Within HSE, Sr5ZrTi4O15 in P4/mmm, #123 is found to have a calculated band gap with SOC of 3.30 eV. As measured, SrTi0.8Zr0.2O3 (alloy, Pm-3m) has a band gap of 3.19 eV (nanostructure, UV-visible absorption onset).

Sr2CuWO6 in I4/mmm, #139 was studied in r²SCAN, where its calculated band gap with SOC equals 0.00 eV.

Within r²SCAN, Nb2AuGa3 in P63/mmc, #194 is found to have a calculated band gap with SOC of 0.00 eV.

Sr2IrAgAl4 in Amm2 was studied in r²SCAN, where its calculated band gap with SOC equals 0.00 eV.

Within r²SCAN, PbTa3S6 in P63/mcm is found to have a calculated band gap with SOC of 0.00 eV. In the lab, PbTa3S6 (P63/mcm) shows a band gap of 0 eV (a metal, no gap).

Pd2Au5In4 in P2/m, #10 was studied in r²SCAN, where its calculated band gap with SOC equals 0.00 eV.

Within r²SCAN, Ta6Mo2Rh in C2/m, #12 is found to have a calculated band gap with SOC of 0.00 eV.

NiAu2Sn2 in I41/amd, #141 was studied in r²SCAN, where its calculated band gap with SOC equals 0.00 eV.